Relaxed structures from a DFT study of interstitial P in Si2CN4 (Aea2)

They can include metastable forms and reference structures, such as a clean host or a free molecule. Learned potentials proposed many of the starting structures, and made any amorphous part.

A periodic cell (C12N48PSi24, charge -3), relaxed in r2SCAN with forces of up to 0.20 eV/Å left:
85
Lattice="10.9346 0 0 5.4673 -6.963 -7.2743 5.4673 6.963 -7.2743" pbc="T T T"
C 16.432 0.005 -14.36
C 11.192 -0.125 -13.892
P 12.092 -0.86 -12.518
C 13.558 0.021 -11.963
C 19.142 -0.022 -11.892
N 18.995 1.176 -11.865
N 19.27 -1.219 -11.844
N 13.81 1.305 -11.824
N 14.44 -0.927 -11.577
Si 7.635 -4.15 -9.68
Si 13.141 -4.108 -9.714
Si 10.374 -2.826 -9.687
Si 15.878 -2.833 -9.696
Si 11.463 2.81 -9.722
Si 16.888 2.788 -9.68
Si 8.715 4.127 -9.696
Si 14.172 4.169 -9.721
C 10.928 -0.02 -9.479
N 11.114 1.172 -9.467
C 16.472 -0.056 -9.401
N 16.605 1.145 -9.395
N 16.407 -1.258 -9.29
N 10.709 -1.201 -9.345
N 15.66 3.749 -8.962
N 17.061 -3.857 -8.938
N 11.61 -3.781 -8.941
N 8.855 -3.163 -8.939
N 14.345 -3.147 -8.934
N 7.477 3.197 -8.945
N 12.953 3.201 -8.946
N 10.219 3.736 -8.947
Si 11.448 -4.133 -7.267
Si 8.707 -2.775 -7.262
Si 14.207 -2.831 -7.259
Si 13.111 2.829 -7.276
Si 10.385 4.155 -7.276
Si 15.843 4.273 -7.295
N 15.978 5.915 -7.305
Si 5.984 -4.269 -7.23
Si 7.655 2.912 -7.244
N 10.887 5.769 -7.156
N 13.443 1.178 -7.058
N 11.076 -5.759 -7.001
N 13.805 -1.203 -6.961
N 8.442 -1.108 -7.026
C 13.628 -0.012 -7.043
C 8.263 0.086 -7.037
N 8.107 1.283 -6.991
N 5.665 -5.803 -6.879
N 12.965 -3.787 -6.514
N 7.489 -3.693 -6.524
N 10.239 -3.154 -6.525
N 15.708 -3.182 -6.521
N 6.108 3.186 -6.55
N 11.59 3.174 -6.516
N 14.332 3.757 -6.516
N 8.87 3.905 -6.52
Si 7.702 -4.189 -4.868
Si 4.936 -2.819 -4.858
Si 6.021 2.882 -4.859
Si 13.122 -4.166 -4.842
Si 10.387 -2.831 -4.835
Si 11.407 2.831 -4.83
Si 14.174 4.111 -4.849
Si 8.663 4.442 -4.823
N 5.241 -1.162 -4.607
N 10.895 -1.229 -4.584
C 5.485 0.023 -4.637
C 10.983 -0.026 -4.63
N 5.728 1.205 -4.613
N 11.098 1.172 -4.629
N 6.157 -3.754 -4.098
N 11.598 -3.831 -4.093
N 3.405 -3.185 -4.1
N 8.848 -3.056 -4.129
N 7.514 3.25 -4.089
N 12.946 3.162 -4.092
N 4.727 3.72 -4.067
N 10.203 3.752 -4.079
N 2.936 -1.195 -2.165
N 8.245 -1.178 -2.204
C 2.774 -0.001 -2.198
C 8.16 0.023 -2.197
N 2.651 1.198 -2.199
N 8.038 1.224 -2.155

A periodic cell (C12N48PSi24, charge +1), relaxed in r2SCAN with forces of up to 0.27 eV/Å left:
85
Lattice="10.9346 0 0 5.4673 -6.963 -7.2743 5.4673 6.963 -7.2743" pbc="T T T"
C 10.902 -0.01 -14.311
P 15.846 -0.5 -12.224
C 14.11 0.156 -12.06
N 13.249 1.047 -11.951
N 14.289 -1.166 -11.865
N 19.217 -1.207 -11.877
C 19.15 -0.004 -11.923
N 19.044 1.196 -11.923
Si 7.692 -4.145 -9.695
Si 13.123 -4.118 -9.706
Si 15.884 -2.891 -9.677
Si 10.376 -2.722 -9.726
Si 16.936 2.771 -9.679
Si 11.441 2.887 -9.686
Si 14.203 4.135 -9.715
Si 8.691 4.17 -9.689
N 10.68 -1.08 -9.51
C 10.833 0.112 -9.451
N 16.269 -1.254 -9.423
C 16.429 -0.055 -9.382
N 16.573 1.142 -9.342
N 10.964 1.308 -9.324
N 11.637 -3.639 -8.979
N 8.884 -3.14 -8.952
N 15.717 3.767 -8.958
N 17.104 -3.835 -8.942
N 14.361 -3.195 -8.942
N 7.53 3.122 -8.942
N 12.962 3.216 -8.947
N 10.254 3.94 -8.945
N 11.183 -5.765 -7.424
C 10.877 -6.892 -7.27
Si 5.975 -4.169 -7.266
Si 11.49 -4.043 -7.341
Si 8.71 -2.855 -7.261
Si 14.203 -2.797 -7.274
Si 7.654 2.768 -7.264
Si 13.127 2.846 -7.284
Si 15.873 4.138 -7.282
Si 10.362 4.153 -7.259
C 13.625 0.019 -7.06
N 5.52 -5.771 -7.015
N 13.81 -1.174 -7.039
C 8.214 -0.037 -6.982
N 8.04 1.157 -6.955
N 13.434 1.209 -7.029
N 5.342 5.751 -7.002
N 8.394 -1.228 -6.939
N 10.539 5.911 -6.797
N 7.497 -3.835 -6.528
N 12.971 -3.773 -6.528
N 10.226 -3.266 -6.515
N 15.714 -3.153 -6.525
N 6.137 3.143 -6.535
N 11.618 3.255 -6.515
N 8.866 3.767 -6.511
N 14.352 3.794 -6.537
Si 7.639 -4.213 -4.851
Si 5.953 2.834 -4.855
Si 11.482 2.753 -4.861
Si 14.176 4.143 -4.863
Si 13.154 -4.146 -4.849
Si 10.402 -2.9 -4.837
Si 4.933 -2.799 -4.846
Si 8.744 4.045 -4.829
C 10.961 -0.083 -4.682
N 11.153 1.107 -4.733
N 10.772 -1.271 -4.588
N 5.284 -1.168 -4.58
C 5.434 0.027 -4.59
N 5.577 1.224 -4.532
N 11.627 -3.867 -4.091
N 6.14 -3.776 -4.093
N 8.895 -3.278 -4.094
N 3.411 -3.153 -4.088
N 12.98 3.145 -4.105
N 7.467 3.223 -4.1
N 10.235 3.649 -4.069
N 4.762 3.837 -4.115
C 8.182 0.011 -2.261
N 8.398 -1.176 -2.245
C 2.698 0.003 -2.177
N 2.656 1.207 -2.153
N 7.95 1.197 -2.222
N 2.745 -1.202 -2.123

A periodic cell (C24N96PSi48, charge +3), relaxed in r2SCAN with forces of up to 0.12 eV/Å left:
169
Lattice="0 -13.9259 0 0 0 -14.5487 10.9346 -6.963 -7.2743" pbc="T T T"
N 10.793 -8.167 -21.534
N 10.247 -17.096 -21.087
Si 7.667 -18.038 -19.466
Si 10.422 -16.736 -19.423
Si 8.742 -9.787 -19.401
C 8.185 -6.951 -19.234
N 7.994 -5.75 -19.159
N 10.726 -15.118 -19.069
C 10.902 -13.923 -19.126
N 8.352 -8.135 -19.13
N 8.888 -17.112 -18.664
N 7.516 -10.736 -18.634
N 10.246 -10.127 -18.632
Si 8.806 -16.677 -17.028
Si 7.666 -11.122 -16.974
Si 4.892 -9.888 -16.984
Si 10.416 -9.784 -16.961
Si 5.939 -4.102 -17.046
N 5.256 -8.131 -16.768
C 5.652 -7.032 -16.79
C 8.074 -13.981 -16.694
N 7.989 -12.784 -16.705
N 10.714 -8.136 -16.672
C 10.917 -6.951 -16.708
N 6.202 -5.875 -16.724
N 8.133 -15.201 -16.619
P 7.993 -5.75 -16.516
N 7.606 -17.91 -16.279
N 10.252 -17.081 -16.227
N 6.165 -10.719 -16.203
N 8.884 -10.156 -16.197
N 3.405 -10.143 -16.215
N 4.768 -3.272 -16.203
N 8.047 -5.811 -14.723
Si 4.904 -16.76 -14.523
Si 10.438 -16.728 -14.542
Si 0.523 -11.125 -14.548
Si 5.981 -11.124 -14.525
Si 8.765 -9.918 -14.511
Si 3.249 -9.792 -14.528
Si 2.187 -4.154 -14.54
Si 7.663 -17.995 -14.445
C 5.485 -13.956 -14.354
N 5.357 -15.157 -14.341
N 10.731 -15.107 -14.272
C 10.915 -13.915 -14.301
N 5.635 -12.762 -14.331
N 0.146 -12.738 -14.254
N 2.919 -8.159 -14.287
C 2.747 -6.967 -14.316
C 8.24 -7.013 -14.32
N 2.607 -5.77 -14.299
C 0.004 -0.008 -14.292
N 8.4 -8.167 -14.218
N 6.145 -17.741 -13.794
N 8.91 -17.121 -13.778
N 2.036 -10.757 -13.794
N 7.498 -10.763 -13.772
N 4.773 -10.157 -13.791
N 10.268 -10.151 -13.776
N 0.678 -3.803 -13.791
N 3.411 -3.186 -13.79
Si 8.744 -16.731 -12.077
Si 2.202 -11.119 -12.119
Si 7.664 -11.115 -12.079
Si 4.926 -9.8 -12.107
Si 10.418 -9.793 -12.089
Si 0.526 -4.151 -12.114
Si 5.986 -4.153 -12.079
Si 3.248 -2.819 -12.111
N 2.879 -15.126 -11.851
N 8.34 -15.124 -11.866
C 2.723 -13.931 -11.874
C 8.198 -13.927 -11.879
N 5.319 -8.173 -11.872
N 10.78 -8.163 -11.862
C 5.475 -6.981 -11.899
N 5.66 -5.788 -11.902
N 2.564 -12.738 -11.834
N 8.053 -12.734 -11.848
N 0.126 -5.767 -11.831
N 7.523 -17.732 -11.385
N 10.261 -17.099 -11.375
N 0.679 -10.755 -11.377
N 6.145 -10.76 -11.361
N 3.411 -10.141 -11.37
N 8.887 -10.132 -11.369
N 2.041 -3.798 -11.37
N 4.774 -3.175 -11.377
Si 7.677 -18.074 -9.691
Si 4.932 -16.728 -9.697
Si 10.416 -16.742 -9.695
Si 0.552 -11.103 -9.705
Si 5.992 -11.107 -9.678
Si 3.265 -9.775 -9.693
Si 8.733 -9.773 -9.685
Si 2.207 -4.154 -9.695
N 5.307 -15.114 -9.427
N 10.815 -15.132 -9.418
C 5.462 -13.918 -9.444
N 0.081 -12.707 -9.386
N 5.616 -12.725 -9.402
N 2.866 -8.162 -9.42
N 8.369 -8.15 -9.419
C 2.715 -6.967 -9.444
C 8.213 -6.957 -9.445
N 2.557 -5.773 -9.405
N 8.059 -5.761 -9.415
N 6.149 -17.714 -8.971
N 8.887 -17.08 -8.969
N 3.417 -3.174 -8.956
N 2.049 -10.759 -8.948
N 7.514 -10.743 -8.946
N 4.779 -10.123 -8.945
N 10.249 -10.144 -8.944
N 0.693 -3.773 -8.935
Si 8.741 -16.706 -7.3
Si 2.216 -11.116 -7.272
Si 7.67 -11.097 -7.274
Si 4.934 -9.76 -7.273
Si 10.407 -9.781 -7.27
Si 0.561 -4.151 -7.264
Si 5.988 -4.136 -7.299
Si 3.259 -2.812 -7.284
N 2.867 -15.127 -6.99
N 8.377 -15.096 -6.996
C 2.724 -13.93 -7.023
C 8.213 -13.902 -7.024
N 2.571 -12.735 -6.991
N 8.051 -12.71 -6.978
N 5.308 -8.14 -6.981
C 5.465 -6.946 -7.021
N 0.144 -5.762 -6.999
N 5.629 -5.751 -6.982
N 7.508 -17.675 -6.561
N 0.691 -10.75 -6.53
N 6.155 -10.732 -6.523
N 3.418 -10.132 -6.523
N 8.885 -10.122 -6.52
N 2.063 -3.8 -6.516
N 4.78 -3.157 -6.542
Si 4.911 -16.702 -4.884
Si 0.535 -11.114 -4.85
Si 6.007 -11.108 -4.864
Si 3.254 -9.783 -4.854
Si 2.211 -4.158 -4.842
N 5.339 -15.113 -4.559
C 5.486 -13.916 -4.597
N 0.129 -12.733 -4.607
N 5.644 -12.724 -4.555
C 2.759 -6.966 -4.58
C 0 -0.006 -4.616
N 2.914 -8.16 -4.539
N 2.63 -5.766 -4.539
N 6.144 -17.701 -4.126
N 2.048 -10.761 -4.1
N 4.781 -10.148 -4.102
N 0.699 -3.802 -4.088
N 3.427 -3.17 -4.096
Si 2.184 -11.125 -2.425
Si 0.528 -4.158 -2.411
Si 3.238 -2.812 -2.429
C 2.789 -13.926 -2.162
N 2.605 -12.737 -2.154
C 0.025 -6.973 -2.168
N 2.997 -15.115 -2.106
N 0.18 -5.778 -2.132
N 0.679 -10.776 -1.677
N 2.046 -3.777 -1.667

A periodic cell (C12N48PSi24, charge -2, atomic moments summing to 0.5 μB), relaxed in r2SCAN with forces of up to 0.17 eV/Å left:
85
Lattice="10.9346 0 0 5.4673 -6.963 -7.2743 5.4673 6.963 -7.2743" pbc="T T T"
C 16.382 0.006 -14.342
C 10.911 0.051 -14.305
N 13.835 -1.165 -11.916
N 19.273 -1.189 -11.856
C 13.704 0.036 -11.928
C 19.106 0.003 -11.876
N 13.608 1.236 -11.91
N 18.904 1.192 -11.855
N 11.248 1.072 -9.821
Si 7.683 -4.161 -9.681
Si 13.139 -4.112 -9.687
Si 15.881 -2.786 -9.68
Si 10.413 -2.745 -9.676
Si 11.478 2.702 -9.728
Si 16.928 2.847 -9.699
Si 8.749 4.092 -9.677
Si 14.193 4.158 -9.685
N 10.765 -1.177 -9.5
C 16.367 0.035 -9.478
N 16.454 1.235 -9.528
N 16.247 -1.163 -9.4
C 10.768 0.065 -9.125
N 11.631 -3.783 -8.94
N 17.092 -3.772 -8.944
N 8.913 -3.251 -8.941
N 14.364 -3.15 -8.934
N 7.506 3.155 -8.944
N 12.988 3.179 -8.939
N 10.263 3.717 -8.946
N 15.723 3.829 -8.937
P 10.296 0.472 -7.397
Si 6.017 -4.097 -7.256
Si 11.453 -4.121 -7.267
Si 14.201 -2.791 -7.259
Si 8.714 -2.729 -7.297
Si 7.664 2.703 -7.257
Si 13.153 2.849 -7.263
Si 10.403 4.112 -7.282
Si 15.888 4.178 -7.256
C 8.514 0.048 -7.195
N 8.131 -1.2 -7.102
N 10.747 5.774 -7.095
N 11.08 -5.761 -6.991
N 5.587 -5.716 -6.985
N 13.796 -1.17 -6.994
C 13.677 0.03 -7.016
N 7.704 1.073 -7.024
N 13.566 1.23 -6.967
N 5.286 5.82 -7.029
N 7.543 -3.797 -6.54
N 12.989 -3.78 -6.52
N 10.254 -3.134 -6.514
N 15.722 -3.13 -6.516
N 6.171 3.242 -6.503
N 11.661 3.236 -6.477
N 8.901 3.742 -6.52
N 14.366 3.822 -6.515
Si 7.691 -4.111 -4.866
Si 8.739 4.165 -4.861
Si 13.136 -4.132 -4.842
Si 4.955 -2.79 -4.833
Si 10.407 -2.768 -4.845
Si 6.01 2.848 -4.84
Si 11.477 2.85 -4.811
Si 14.222 4.152 -4.827
N 5.204 -1.143 -4.564
C 5.454 0.036 -4.593
N 10.786 -1.148 -4.497
C 10.94 0.049 -4.515
N 5.666 1.22 -4.528
N 11.099 1.244 -4.409
N 6.2 -3.712 -4.102
N 11.632 -3.732 -4.097
N 3.441 -3.2 -4.09
N 8.901 -3.143 -4.089
N 7.528 3.21 -4.086
N 12.999 3.184 -4.082
N 4.781 3.777 -4.087
N 10.259 3.841 -4.088
C 2.722 -0.043 -2.184
C 8.207 0.023 -2.182
N 2.494 1.141 -2.18
N 8.084 1.223 -2.158
N 2.938 -1.23 -2.134
N 8.331 -1.177 -2.142

A periodic cell (C24N96PSi48, charge +2, atomic moments summing to 0.6 μB), relaxed in r2SCAN:
169
Lattice="0 -13.9259 0 0 0 -14.5487 10.9346 -6.963 -7.2743" pbc="T T T"
C 10.904 -6.983 -21.559
N 10.714 -8.173 -21.5
N 10.25 -17.133 -21.076
P 8.413 -14.75 -19.497
Si 7.625 -18.178 -19.402
Si 10.374 -16.86 -19.402
Si 8.714 -9.886 -19.403
N 10.183 -15.034 -19.249
C 10.808 -13.917 -19.237
N 8.341 -8.259 -19.161
C 8.177 -7.066 -19.198
N 8.018 -5.869 -19.185
N 7.506 -10.864 -18.655
N 10.231 -10.262 -18.656
N 8.878 -17.224 -18.633
Si 7.65 -11.141 -16.953
Si 4.932 -9.787 -16.981
Si 10.396 -9.806 -16.988
Si 5.974 -4.169 -16.956
Si 8.719 -16.816 -16.937
N 8.361 -15.157 -16.818
N 10.753 -8.164 -16.837
C 10.923 -6.971 -16.846
C 8.184 -13.963 -16.692
N 5.321 -8.174 -16.691
C 5.458 -6.978 -16.715
N 5.597 -5.781 -16.675
N 8.024 -12.774 -16.615
N 7.494 -17.742 -16.207
N 10.244 -17.12 -16.221
N 6.136 -10.774 -16.232
N 8.88 -10.159 -16.247
N 3.409 -10.126 -16.24
N 4.778 -3.165 -16.229
Si 4.939 -16.723 -14.553
Si 0.553 -11.143 -14.573
Si 3.259 -9.765 -14.569
Si 8.73 -9.773 -14.568
Si 2.225 -4.134 -14.573
Si 7.662 -18.075 -14.521
Si 10.403 -16.736 -14.542
Si 5.986 -11.096 -14.544
N 5.313 -15.103 -14.285
N 10.766 -15.108 -14.32
C 5.454 -13.905 -14.296
C 10.932 -13.914 -14.333
N 0.147 -12.752 -14.271
N 2.836 -8.154 -14.273
N 8.363 -8.149 -14.322
C 2.722 -6.954 -14.318
C 8.204 -6.956 -14.313
N 2.582 -5.757 -14.284
N 5.597 -12.71 -14.248
N 8.05 -5.762 -14.248
N 6.146 -17.697 -13.796
N 8.881 -17.08 -13.804
N 2.047 -10.75 -13.812
N 7.511 -10.736 -13.82
N 4.774 -10.099 -13.821
N 10.248 -10.124 -13.825
N 0.693 -3.804 -13.817
N 3.418 -3.155 -13.807
Si 10.411 -9.749 -12.153
Si 8.734 -16.697 -12.131
Si 2.231 -11.083 -12.137
Si 7.674 -11.069 -12.142
Si 4.936 -9.73 -12.15
Si 0.592 -4.104 -12.146
Si 5.995 -4.106 -12.117
Si 3.279 -2.782 -12.134
N 2.857 -15.096 -11.861
N 8.376 -15.073 -11.858
C 2.695 -13.903 -11.878
C 8.216 -13.878 -11.886
N 5.293 -8.109 -11.866
N 10.804 -8.134 -11.883
C 5.459 -6.916 -11.874
N 0.308 -5.863 -11.924
N 2.515 -12.711 -11.831
N 8.06 -12.684 -11.844
N 5.621 -5.723 -11.815
N 7.513 -17.659 -11.38
N 10.247 -17.065 -11.373
N 6.151 -10.704 -11.413
N 0.728 -10.641 -11.357
N 3.429 -10.112 -11.386
N 8.887 -10.081 -11.406
N 2.07 -3.776 -11.378
N 4.785 -3.12 -11.375
Si 7.665 -18.021 -9.715
Si 4.939 -16.694 -9.699
Si 10.413 -16.701 -9.704
Si 0.545 -11.107 -9.687
Si 5.986 -11.055 -9.749
Si 3.258 -9.763 -9.707
Si 8.746 -9.702 -9.742
Si 2.222 -4.121 -9.69
N 0.151 -12.738 -9.552
C 5.49 -13.881 -9.471
N 5.67 -12.689 -9.459
C 2.731 -6.945 -9.47
C 8.261 -6.883 -9.462
N 5.334 -15.076 -9.403
N 10.8 -15.092 -9.378
N 2.858 -8.143 -9.447
N 8.422 -8.076 -9.446
N 2.584 -5.749 -9.447
N 8.114 -5.686 -9.405
N 6.154 -17.681 -8.957
N 8.864 -17.002 -8.952
N 2.05 -10.744 -8.95
N 7.492 -10.636 -9.001
N 4.769 -10.122 -8.964
N 10.241 -10.114 -8.964
N 0.695 -3.777 -8.962
N 3.426 -3.14 -8.952
N 8.009 -12.769 -7.408
Si 7.635 -11.035 -7.365
Si 8.736 -16.817 -7.278
Si 2.202 -11.101 -7.269
Si 4.929 -9.787 -7.287
Si 10.399 -9.797 -7.288
Si 5.979 -4.161 -7.299
Si 0.533 -4.134 -7.282
Si 3.266 -2.804 -7.27
C 8.21 -13.91 -7.21
N 2.924 -15.107 -6.975
C 2.745 -13.916 -7.023
N 2.575 -12.723 -7.009
N 5.368 -8.183 -7
C 5.505 -6.987 -7.049
N 0.158 -5.758 -7.025
N 5.657 -5.791 -7.035
N 8.411 -15.084 -6.743
N 7.501 -17.718 -6.517
N 6.153 -10.794 -6.545
N 0.687 -10.735 -6.527
N 8.898 -10.252 -6.53
N 3.424 -10.131 -6.529
N 2.046 -3.773 -6.535
N 4.779 -3.201 -6.529
Si 4.933 -16.781 -4.854
Si 5.968 -11.138 -4.856
Si 3.264 -9.761 -4.854
Si 2.197 -4.133 -4.858
Si 0.525 -11.088 -4.849
N 5.393 -15.162 -4.617
C 5.42 -13.954 -4.639
C 0.005 -13.899 -4.622
N 5.519 -12.753 -4.617
N 0.142 -12.703 -4.573
N 2.903 -8.138 -4.588
C 2.74 -6.944 -4.614
N 2.58 -5.75 -4.579
N 6.144 -17.762 -4.096
N 2.043 -10.727 -4.107
N 4.787 -10.133 -4.114
N 0.68 -3.768 -4.117
N 3.417 -3.16 -4.108
Si 2.195 -11.098 -2.439
Si 0.529 -4.115 -2.445
Si 3.265 -2.797 -2.433
N 2.898 -15.102 -2.164
C 2.728 -13.909 -2.188
C 0.009 -6.931 -2.172
N 2.559 -12.717 -2.149
N 0.139 -5.735 -2.149
N 0.668 -10.747 -1.686
N 2.044 -3.767 -1.69

A periodic cell (C12N48PSi24, charge +2, atomic moments summing to 0.6 μB), relaxed in r2SCAN with forces of up to 0.21 eV/Å left:
85
Lattice="10.9346 0 0 5.4673 -6.963 -7.2743 5.4673 6.963 -7.2743" pbc="T T T"
C 11.024 -0.133 -14.289
C 16.347 0.112 -14.337
C 19.128 -0.004 -11.976
N 18.885 1.179 -11.968
N 19.352 -1.189 -11.922
N 13.731 -1.181 -11.808
C 13.697 0.025 -11.85
N 13.676 1.231 -11.815
N 15.763 -3.036 -11.368
N 16.575 1.125 -9.755
Si 16.955 2.861 -9.767
Si 7.687 -4.23 -9.743
Si 13.165 -4.14 -9.684
Si 15.916 -2.895 -9.682
Si 10.405 -2.818 -9.726
Si 11.489 2.797 -9.682
Si 8.749 4.095 -9.714
Si 14.216 4.17 -9.681
C 16.53 -0.029 -9.535
N 10.591 -1.171 -9.407
C 10.881 0.002 -9.434
N 11.134 1.177 -9.378
N 16.557 -1.244 -9.125
N 11.652 -3.723 -8.961
N 8.898 -3.266 -8.979
N 14.389 -3.132 -8.954
N 7.534 3.078 -8.968
N 10.262 3.784 -8.955
N 17.106 -3.885 -8.943
N 13 3.191 -8.947
N 15.726 3.693 -8.946
P 6.079 -1.048 -7.365
Si 6.014 -4.286 -7.262
Si 11.45 -4.054 -7.289
Si 8.711 -2.903 -7.331
Si 14.227 -2.797 -7.271
N 7.926 -1.22 -7.3
Si 7.738 2.85 -7.274
Si 13.128 2.831 -7.272
Si 15.927 4.032 -7.266
Si 10.414 4.235 -7.298
C 8.242 0.015 -7.204
N 8.329 1.185 -7.068
N 10.715 5.881 -7.09
N 5.662 -5.892 -6.969
N 11.026 -5.654 -6.975
N 14.145 -1.121 -7.02
C 13.717 0.02 -7.032
N 13.343 1.161 -7
N 5.46 5.631 -6.999
N 10.228 -3.026 -6.558
N 7.521 -3.824 -6.518
N 12.964 -3.686 -6.541
N 15.729 -3.279 -6.517
N 6.2 3.006 -6.524
N 11.64 3.293 -6.532
N 14.408 3.713 -6.53
N 8.907 3.837 -6.515
Si 13.128 -4.136 -4.891
Si 10.396 -2.708 -4.862
Si 11.473 2.904 -4.872
Si 14.236 4.135 -4.87
Si 7.716 -4.146 -4.822
Si 4.962 -2.898 -4.821
Si 6.04 2.747 -4.813
Si 8.733 4.191 -4.829
N 5.385 -1.272 -4.576
N 10.772 -1.089 -4.604
C 10.886 0.112 -4.629
N 10.975 1.314 -4.603
C 5.51 -0.067 -4.517
N 5.668 1.126 -4.46
N 6.18 -3.858 -4.094
N 11.625 -3.704 -4.138
N 3.441 -3.238 -4.108
N 8.889 -3.092 -4.104
N 7.571 3.134 -4.1
N 12.994 3.189 -4.114
N 4.819 3.763 -4.123
N 2.586 1.114 -2.25
N 2.799 -1.283 -2.164
C 2.699 -0.084 -2.235
N 8.484 -1.163 -2.067
C 8.269 0.025 -2.099
N 8.064 1.214 -2.062

A periodic cell (C12N48PSi24, charge +2, atomic moments summing to 0.6 μB), relaxed in r2SCAN with forces of up to 0.20 eV/Å left:
85
Lattice="10.9346 0 0 5.4673 -6.963 -7.2743 5.4673 6.963 -7.2743" pbc="T T T"
C 10.962 -0.021 -14.302
C 16.504 -0.007 -14.314
N 19.307 1.246 -12.39
C 19.283 0.044 -11.958
N 13.999 -1.201 -11.864
C 13.696 -0.038 -11.864
N 13.386 1.127 -11.813
N 19.31 -1.111 -11.72
Si 7.685 -4.182 -9.682
Si 13.159 -4.099 -9.726
Si 15.897 -2.852 -9.72
Si 10.412 -2.791 -9.666
Si 11.486 2.842 -9.679
Si 16.941 2.757 -9.683
Si 14.228 4.157 -9.737
Si 8.723 4.126 -9.647
N 16.387 -1.253 -9.503
C 16.435 -0.049 -9.483
C 10.965 0.018 -9.396
N 11.16 1.208 -9.392
N 16.501 1.155 -9.417
N 10.76 -1.172 -9.348
N 11.638 -3.793 -8.958
N 14.366 -3.122 -8.95
N 15.74 3.789 -8.955
N 17.078 -3.856 -8.938
N 8.89 -3.196 -8.938
N 7.532 3.083 -8.943
N 12.995 3.266 -8.939
N 10.255 3.795 -8.937
Si 11.498 -4.15 -7.291
Si 5.966 -4.09 -7.259
Si 8.714 -2.889 -7.254
Si 14.223 -2.661 -7.301
Si 7.688 2.734 -7.257
Si 13.181 2.934 -7.269
Si 10.397 4.148 -7.266
Si 15.93 4.103 -7.286
N 5.585 5.766 -7.085
N 11.462 -5.827 -7
N 13.877 -1.049 -7.04
C 8.176 -0.089 -6.969
C 13.778 0.154 -7.041
N 8.013 1.106 -6.97
N 13.692 1.353 -6.977
N 10.68 5.811 -7.014
P 14.267 -5.907 -6.891
N 5.201 -5.746 -6.915
N 8.331 -1.286 -6.904
N 7.493 -3.907 -6.523
N 12.982 -3.617 -6.526
N 10.228 -3.298 -6.529
N 15.713 -3.104 -6.507
N 6.162 3.136 -6.514
N 11.66 3.232 -6.52
N 8.898 3.73 -6.526
N 14.386 3.972 -6.511
Si 13.159 -4.01 -4.866
Si 10.417 -2.891 -4.868
Si 11.497 2.763 -4.869
Si 8.772 4.117 -4.859
Si 7.656 -4.203 -4.824
Si 4.958 -2.762 -4.811
Si 6.002 2.84 -4.823
Si 14.22 4.138 -4.802
C 11.033 -0.083 -4.684
N 11.235 1.107 -4.678
N 10.85 -1.278 -4.64
N 5.305 -1.149 -4.526
C 5.449 0.047 -4.545
N 5.588 1.243 -4.492
N 11.648 -3.883 -4.102
N 6.152 -3.774 -4.091
N 8.914 -3.252 -4.112
N 3.436 -3.153 -4.063
N 7.508 3.236 -4.108
N 12.995 3.184 -4.086
N 10.259 3.678 -4.096
N 4.803 3.862 -4.088
C 8.288 0.042 -2.385
N 8.443 -1.148 -2.33
N 8.184 1.248 -2.308
C 2.699 -0.043 -2.156
N 2.578 1.157 -2.153
N 2.798 -1.243 -2.081

A periodic cell (C12N48PSi24, charge -1), relaxed in r2SCAN:
85
Lattice="10.9346 0 0 5.4673 -6.963 -7.2743 5.4673 6.963 -7.2743" pbc="T T T"
C 16.407 -0.089 -14.32
C 10.934 0.058 -14.323
N 13.464 1.189 -12.06
N 13.822 -1.199 -11.968
C 13.646 -0.004 -12.031
C 19.126 -0.005 -11.873
N 19.252 -1.204 -11.836
N 19.006 1.194 -11.849
Si 13.12 -4.168 -9.717
Si 7.67 -4.144 -9.697
Si 10.404 -2.839 -9.72
Si 15.852 -2.825 -9.726
C 10.999 -0.034 -9.654
N 11.107 1.163 -9.687
Si 11.463 2.811 -9.747
Si 16.898 2.824 -9.713
Si 8.708 4.136 -9.692
Si 14.177 4.129 -9.712
N 10.899 -1.233 -9.574
C 16.333 0.007 -9.491
N 16.452 1.205 -9.5
N 16.192 -1.192 -9.438
N 11.598 -3.834 -8.953
N 17.086 -3.763 -8.962
N 14.337 -3.199 -8.965
N 8.874 -3.109 -8.958
N 12.964 3.138 -8.96
N 7.483 3.161 -8.957
N 10.227 3.723 -8.958
N 15.688 3.797 -8.945
Si 11.461 -4.213 -7.271
Si 6.011 -4.085 -7.288
Si 14.175 -2.84 -7.29
Si 8.8 -2.746 -7.27
Si 7.597 2.742 -7.281
Si 13.133 2.792 -7.28
Si 10.392 4.046 -7.27
Si 15.83 4.194 -7.281
C 13.695 -0.017 -7.055
N 7.622 1.046 -7.092
N 11.143 -5.863 -7.042
N 5.733 -5.729 -6.991
N 13.773 -1.22 -7.012
N 13.62 1.186 -7.041
N 10.74 5.684 -6.992
N 16.135 5.844 -7.04
N 8.894 -1.042 -6.915
C 8.617 0.281 -6.939
P 10.385 0.002 -6.752
N 12.983 -3.833 -6.537
N 7.497 -3.614 -6.539
N 10.26 -3.258 -6.509
N 15.692 -3.168 -6.538
N 11.61 3.079 -6.526
N 6.123 3.259 -6.521
N 8.878 3.659 -6.534
N 14.314 3.813 -6.536
Si 7.668 -4.113 -4.892
Si 4.914 -2.796 -4.864
C 10.736 -0.02 -4.925
Si 5.968 2.843 -4.867
Si 8.727 4.115 -4.878
Si 14.149 4.131 -4.851
Si 13.124 -4.15 -4.847
Si 10.408 -2.771 -4.827
Si 11.43 2.682 -4.82
N 5.271 -1.167 -4.622
C 5.44 0.026 -4.645
N 5.602 1.217 -4.598
N 10.712 -1.2 -4.368
N 11.12 1.111 -4.39
N 11.616 -3.801 -4.109
N 6.159 -3.736 -4.133
N 3.407 -3.168 -4.103
N 8.892 -3.236 -4.09
N 12.959 3.149 -4.099
N 7.483 3.192 -4.107
N 4.734 3.768 -4.111
N 10.236 3.77 -4.121
N 8.243 -1.231 -2.153
C 2.769 0.014 -2.15
C 8.158 -0.03 -2.216
N 8.044 1.171 -2.207
N 2.916 -1.186 -2.135
N 2.659 1.217 -2.084
